DFT results

As measured, unstrained LaS (Fm-3m) has a resistivity of 25 μΩ cm (295 K). At the r2SCAN level, rocksalt LaS (Fm-3m, #225) (under biaxial strain of -2.4% in the (001) plane, other dimensions fixed) shows a room-temperature resistivity of 15 μΩ·cm.
When AuLuGe (P63mc) at ambient pressure is measured, the resistivity is 90 μΩ cm (polycrystal, 300 K). At the PBEsol level, AuLuGe (P6_3mc, #186) (at p = 8 GPa) (remark: doubtful) shows a room-temperature resistivity of 56 μΩ·cm.
In the lab, Al (fcc, Fm-3m) at ambient pressure shows a resistivity of 2.7 μΩ cm (298 K). According to r2SCAN, Al (Fm-3m) (at 10 GPa) has a room-temperature resistivity of 1 μΩ·cm.
Experimentally, unstrained CoSi2 (fluorite, Fm-3m) has a resistivity of 15 μΩ cm (298 K, approximate). At the r2SCAN level, fluorite-type CoSi2 (-1% uniaxial strain parallel to [001]) shows a room-temperature resistivity of 9 μΩ·cm.